We ran vdW-DF-C09 on Cs2FBr in P4/mbm, no. 127 (remark: without LO-TO splitting) and found that its highest optical phonon frequency at Γ is 228 cm-1.

When ordered Hf0.5Zr0.5O2 in Cmmm, no. 65 is calculated with PBE (remark: without LO-TO splitting), the highest optical phonon frequency at Γ is 763 cm-1.

When wurtzite indium(III) antimonide is calculated with AM05 (remark: without LO-TO splitting), the highest optical phonon frequency at Γ is 179 cm-1. Experimentally, InSb (zinc blende, F-43m) has a highest zone-centre phonon of 180 cm⁻¹ (Raman spectroscopy).

We ran rigid-ion Morse (force field) on SnGe2O6 in C2/c, no. 15 (+1% biaxial strain parallel to (001), zero out-of-plane strain) (remark: without LO-TO splitting) and found that its highest optical phonon frequency at Γ is 1014 cm-1.

We ran MACE-MPA-0 (machine-learned potential) on NbSiC2 in P3m1, no. 156 (remark: without LO-TO splitting) and found that its highest optical phonon frequency at Γ is 680 cm-1.

When Ti2CN in P4/mmm, no. 123 (uniaxially strained by +0.8% along [100]) is calculated with GFN1-xTB (tight binding) (remark: without LO-TO splitting), the highest optical phonon frequency at Γ is 508 cm-1.

We ran PET-OMat-S (machine-learned potential) on Sn4BNS2 in P-3m1, no. 164 (remark: without LO-TO splitting) and found that its highest optical phonon frequency at Γ is 360 cm-1.

When WMoO6 in P4/mmm is calculated with PET-MAD-S 1.6 (machine-learned potential) (remark: without LO-TO splitting), the highest optical phonon frequency at Γ is 891 cm-1.

When AuCuAl2 in P-3m1, no. 164 is calculated with PET-OMAD-S (machine-learned potential) (remark: without LO-TO splitting), the highest optical phonon frequency at Γ is 268 cm-1.

When ordered ZnSe0.5Te0.5 in P3m1, no. 156 ((11-20) in-plane biaxial strain of -1%) is calculated with Stillinger-Weber (force field) (remark: without LO-TO splitting), the highest optical phonon frequency at Γ is 318 cm-1.

When L10 CoNi is calculated with rev-vdW-DF2 (remark: without LO-TO splitting), the highest optical phonon frequency at Γ is 272 cm-1.

When ordered Ti0.5Zr0.5S2 in P3m1, no. 156 is calculated with PET-MAD-S 1.6+D3(BJ) (machine-learned potential) (remark: without LO-TO splitting), the highest optical phonon frequency at Γ is 382 cm-1.

When magnesium germanium arsenide (MgGeAs2) in Pna2_1, no. 33 is calculated with PET-OMat-S+D3(BJ) (machine-learned potential) (remark: without LO-TO splitting), the highest optical phonon frequency at Γ is 300 cm-1.

We ran PET-MAD-S 1.6 (machine-learned potential) on delta′-niobium mononitride (remark: without LO-TO splitting) and found that its highest optical phonon frequency at Γ is 663 cm-1.

When hcp copper ((11-20) in-plane biaxial strain of -2.4%) is calculated with PBEsol (remark: without LO-TO splitting), the highest optical phonon frequency at Γ is 287 cm-1.

We ran GFN1-xTB (tight binding) on anti-CdI2-type dititanium oxide (-4.5% biaxial strain parallel to (0001), zero out-of-plane strain) (remark: without LO-TO splitting) and found that its highest optical phonon frequency at Γ is 376 cm-1.